When Li₅PSe (P4/mmm) is calculated with PBEsol+D3(BJ), the electron effective mass m* is 0.48 m₀.
When Mo₂Mn (I4/mmm) is calculated with TPSS (remark: not the ground state), the mean density of states in a window of roughly ±0.2 eV centred on EF is 1.140 states/eV per atom, the average vF is 3.243 10⁵ m/s, the near-EF spin polarization is 50.18 % and the max. atomic spin moment ms is 2.182 μB.
We ran DFT-HSE06 on Mg₄Hg₂STe₅ (P3m1) and found that its mean density of states in a window of roughly ±0.4 eV centred on EF is 0.168 states/eV per atom.
When CuAuNiSn₂ (P3m1) is calculated with DFT (LDA), the E_form is -0.17 eV per atom.
We ran DFT-r2SCAN on eta-AuSn4 (Ccce) (+3% uniaxial strain along [010]) (remark: doubtful) and found that its E(ε) − E(0) is 3.987 meV/atom.
We ran AM05 on V4Re3 (R-3m) (remark: doubtful: it includes the strain energy of another functional's geometry) and found that its E_form is -0.35 eV per atom.
When vanadium disulfide (P6₃/mmc) is calculated with r2SCAN+D3(BJ), the average volume per atom is 16.7 Å^3/atom.
When MnPtZn₂ (I4/mmm) (at 3 GPa) is calculated with HISS, the mean density of states in a window of roughly ±0.2 eV centred on EF is 0.240 states/eV per atom, the near-EF spin polarization is 10.47 % and the max. atomic spin moment ms is 4.462 μB.
We ran DFT-r2SCAN on SrGaSiH (P3m1) (-1.2% biaxial strain in the (10-10) plane) and found that its softest optical mode frequency at q = 0 (negative if unstable) is 131.4 cm-1.
When Cd₄GeSiO₈ (P2/m) (on the lattice of Cd4SnSiO8) is calculated with SOGGA11, the electron effective mass m* is 0.19 m₀.
We ran WC on Sn₅Se₄Te (I4/mmm) and found that its theoretical band-gap energy is 0.00 eV. Experiment gives SnSe0.8Te0.2 (alloy, Pnma) an optical gap of 0.6 eV (298 K, Te content approximately 20%, near solubility limit).
When Zn₇HgSe₇Te (P3m1) (+1% uniaxial strain along [0001]) is calculated with DFT-r2SCAN, the average volume per atom is 24.4 Å^3/atom.
When MoO3 (Cmcm) (+2% uniaxial strain along [100], other dimensions held) is calculated with DFT-HSE06, the theoretical minimum vertical band gap is 1.812 eV. In the lab, MoO3 (orthorhombic alpha-MoO3, Pnma) shows a smallest direct gap of 3.2 eV (nanostructure, diffuse reflectance spectroscopy).
When Zn₂AuAl (P4/mmm) (on the lattice of Ag2AuAl) is calculated with DFT-r2SCAN, the mean density of states in a window of roughly ±0.2 eV centred on EF is 0.306 states/eV per atom.
We ran DFT-r2SCAN on Hf2Fe2Zn (Immm) and found that its average volume per atom is 15.4 Å^3/atom.
When K₄CuAgSbBi (Cm) (+1.5% uniaxial strain along [001], other dimensions held) is calculated with DFT-r2SCAN, the hole effective mass (harmonic mean over directions) is 1.338 m₀, the E(ε) − E(0) is 0.536 meV/atom and the applied uniaxial stress (σ > 0 for tension) is 0.415 GPa.
We ran PET-OMat-S (machine-learned potential) on MgAu₅Sn (P4/mmm) and found that its average volume per atom is 20.0 Å^3/atom.
When C₁₆H₁₂N₈O₂ (P1̄) is calculated with HSE06+D3, the theoretical minimum vertical band gap is 3.072 eV and the hole effective mass (harmonic mean over directions) is 3.359 m₀.
When CrHfCN (R3m) is calculated with PET-OMat-S (machine-learned potential) (remark: not the ground state), the E_form is -0.77 eV per atom.
We ran DFT (LDA) on Mg₅Se₄Te (I4/m) and found that its average volume per atom is 21.1 Å^3/atom.
When TaPb₂ (Fddd) (+1% uniaxial strain along [010]) is calculated with DFT-PBEsol, the mean density of states in a window of roughly ±0.4 eV centred on EF is 0.541 states/eV per atom, the E(ε) − E(0) is 1.036 meV/atom and the applied uniaxial stress (σ > 0 for tension) is 1.271 GPa.
When Dy₃Zn₃Si₂Ge (P6̄2m) is calculated with MACE-MPA-0 (machine-learned potential), the GH is 38.92 GPa, the isotropic Young's modulus in the Voigt–Reuss–Hill (VRH) scheme is 99.96 GPa, the C11 is 110.2 GPa, the C12 is 56.34 GPa, the C13 is 56.31 GPa and the C33 is 140.7 GPa.
We ran PET-OMAD-S+D3(BJ) (machine-learned potential) on C₆H₄BBrO₂ (C2/c) (-2.25% biaxial strain in the (001) plane) and found that its average volume per atom is 10.9 Å^3/atom. Experimentally, unstrained C6H4BBrO2 (C2/c) has a volume of 12.09 Å³/atom (120 K, diffraction).
We ran DFT (LDA) on Mn₂HfZr₂S₈ (C2/m) (remark: doubtful) and found that its average volume per atom is 18.1 Å^3/atom.